Simulation summary

Crystal, Space group, experiment, Functional, Remark, Anisotropic Eliashberg Tc [K]
Ti4SiN3, P63/mmc, -, anisotropic Eliashberg theory in PBEsol, -, 4.0
Ni3Be2Si4, Imm2, -, anisotropic Eliashberg theory in PBEsol, -, 4.1
NbC8, P6/mmm, -, anisotropic Eliashberg theory in PBEsol, -, 3.3
Nb4C3N, R-3m, -, anisotropic Eliashberg theory in PBEsol, -, 16.4
B5CN4, I-4, -, anisotropic Eliashberg theory in PBEsol, -, 44.1
C14 Laves phase ScTc2, P63/mmc, superconducting temperature = 10.9 K, anisotropic Eliashberg theory in PBEsol, -, 19.7
Li3PtGe3, P-4m2, -, anisotropic Eliashberg theory in PBEsol, -, 0.0
Zn2GaAl2, I4/mmm, -, anisotropic Eliashberg theory in PBEsol, -, 2.3
LiLaMg2, F-43m, -, anisotropic Eliashberg theory in PBEsol, -, 0.0
Mo7Si, Pm-3, -, anisotropic Eliashberg theory in PBEsol, -, 10.8
Zr7N6H2, R-3m, -, anisotropic Eliashberg theory in PBEsol, -, 3.5
SrCa3Al4Si4, P-6m2, -, anisotropic Eliashberg theory in PBEsol, -, 9.0
YSc2Se3, P-3m1, -, anisotropic Eliashberg theory in PBEsol, -, 6.7
TiNb2, P-3m1, TiNb2 (Im-3m): superconducting temperature = 9.3 K, anisotropic Eliashberg theory in PBEsol, -, 15.3
ScCoB4, Pbam, -, anisotropic Eliashberg theory in PBEsol, -, 0.5
Na2LiMgB6C6, P312, -, anisotropic Eliashberg theory in PBEsol, -, 33.2
TiVC2, Pmmn, -, anisotropic Eliashberg theory in PBEsol, -, 7.8
Hf3Ti2TaN6, Cm, -, anisotropic Eliashberg theory in PBEsol, relaxed again into space group C2/m, 16.5
Tc2CuIn8, P4/mmm, -, anisotropic Eliashberg theory in PBEsol, -, 1.9
Zr6N5, P4/mmm, -, anisotropic Eliashberg theory in PBEsol, -, 12.5
Na5C4S2, Cmcm, -, anisotropic Eliashberg theory in PBEsol, -, 3.4
LaBi2, C2/m, -, anisotropic Eliashberg theory in PBEsol, -, 0.1
zirconium dodecaboride, Fm-3m, "superconducting temperature = 6 K (UB12 type, single crystal)", anisotropic Eliashberg theory in PBEsol, -, 3.0
LiZn2SnO4, I-42m, -, anisotropic Eliashberg theory in PBEsol, -, 10.3